Computed values

compound; space group; case; functional; remark; result; lab value
CrNbO4; I-4m2; +1% biaxial strain in the (110) plane, other dimensions held; r²SCAN+rVV10; -; largest spin moment on one atom 2.862 μB; -
CsBiO3; Pm-3m; -; DFT-LDA; -; "shear modulus (Hill average) 66.29 GPa; Young's modulus (Hill average) 160.7 GPa; elastic constant C11 198.9 GPa; elastic constant C12 40.02 GPa; elastic constant C44 58.74 GPa; Poisson's ratio (Hill average) 0.212"; -
NbRu3O8; Cmmm; +2% biaxial strain in the (100) plane, other dimensions held; GGA-PBE; doubtful; energy relative to the unstrained cell 14.46 meV/atom; -
AuLi5Cl6; R3; -; PBE0@PBE; -; computed band gap 4.74 eV; -
Mo3NiB3; Cmcm; -; GGA-PBE; -; "lattice constant a 3.189 Å; lattice constant b 8.441 Å; lattice constant c 10.77 Å"; -
Si2GeO6; C222; +1% biaxial strain in the (001) plane; HSE06@PBE; -; computed band gap 6.63 eV; -
α-GeTe; R3m; +1.5% uniaxial strain along [11-20]; GGA-PBEsol; -; mean transverse strain -0.426 %; -
ScAuP; P-62m; -; GGA-PBEsol; -; "density 8.994 g/cm³; lattice constant a 6.699 Å; lattice constant c 3.889 Å; mean distance from the Au site to its 12 nearest neighbours 2.890 Å"; -
BaPbTi2O6; Amm2; +0.8% uniaxial strain along [001]; GGA-PBEsol; -; volume 12.7 Å³ per atom; -
Al2NP; R3m; +1.5% biaxial strain in the (0001) plane; GGA-PBE; -; volume 15.6 Å³ per atom; -
SnSiO4; Cmmm; -1% biaxial strain in the (001) plane; GGA-PBEsol; -; "energy relative to the unstrained cell 2.980 meV/atom; mean in-plane stress, positive in tension -4.367 GPa"; -
Sr2HfTiO6; P4/mmm; +1.5% uniaxial strain along [100]; CHGNet 0.3.0+D3(BJ) (machine-learned potential); -; "energy relative to the unstrained cell 1.868 meV/atom; uniaxial stress, positive in tension 3.084 GPa"; -
Ge5SiN8; I-4; +1% biaxial strain in the (001) plane; r²SCAN; -; strain normal to the (001) plane -1.093 %; -
Ti4CN3; Cmmm; +2% biaxial strain in the (001) plane; LDA (VWN); -; density of states within about 0.2 eV of the Fermi level 0.373 states/eV per atom; -
Ca3O2Se; P-3m1; -; r²SCAN; -; formation energy -2.74 eV per atom; -
SnSi3; R3m; -3% uniaxial strain along [0001]; RPBE; -; volume 24.2 Å³ per atom; -
Lu2SSe2; P-6m2; -; MACE-MPA-0 (machine-learned potential); -; "shear modulus (Hill average) 20.57 GPa; Young's modulus (Hill average) 55.44 GPa; elastic constant C11 106.0 GPa; elastic constant C12 77.23 GPa; elastic constant C13 6.10 GPa; elastic constant C33 154.9 GPa"; -
Cu6AlSn; Pmm2; -; vdW-DF-cx; -; formation energy -0.08 eV per atom; -
Ga7AlBi8; P-4m2; -; GGA-PBEsol; -; lowest optical phonon at the zone centre (negative if imaginary) 22.57 cm⁻¹; -
Eu2Co2In; P4/mbm; -; PBE+U; -; formation energy 0.06 eV per atom; -
In2TeSe; R3m; at 8 GPa; PBE+D3(BJ); -; hole mass (harmonic mean over directions) 0.300 m_e; -
Ni2AsSb; P-6m2; at 8 GPa; GGA-PBE; -; "lattice constant a 3.743 Å; lattice constant c 5.016 Å; density 8.572 g/cm³; mean distance to the nearest neighbour 2.448 Å; shortest distance from As to its first shell of neighbours 2.471 Å; longest distance from As to its first shell of neighbours 2.471 Å"; -
TiV3O6; R3; +1% biaxial strain in the (0001) plane, other dimensions held; MACE-MPA-0 (machine-learned potential); -; "energy relative to the unstrained cell 2.867 meV/atom; mean in-plane stress, positive in tension 4.169 GPa"; -
YNiO3; Pnma; -; GGA-PBE; -; volume 10.8 Å³ per atom; -
chalcopyrite AgGaS2; I-42d; -; PET-OMat-S (machine-learned potential); -; bulk modulus 60 GPa; bulk modulus = 72.2 GPa (average of published measurements)
Na2NiO2; Cmc2_1; -; GGA-PBE; doubtful; "mean electronic relative permittivity 4.639; long-wavelength refractive index (mean over directions) 2.154"; -
GaAl3As3Sb; Cm; +3% shear strain between [001] and [010]; PBE+D3(BJ); doubtful; electron effective mass 0.30 electron masses; -
LaY3Mn4Si4; P4mm; -; GGA-PBE; -; formation energy -0.56 eV per atom; -
Mo2SeS3; -; sheet; HSE06@PBE; -; computed smallest direct gap 2.298 eV; -
IrAg; P-6m2; -; PET-OMat-S (machine-learned potential); -; formation energy 0.36 eV per atom; -
Ta2W3MoN6; P3m1; -; PET-OMat-S (machine-learned potential); -; bulk modulus 264 GPa; -
InGaAl2N4; Pm; +2% biaxial strain in the (001) plane, other dimensions held; HSE06@PBE; -; computed smallest direct gap 2.534 eV; -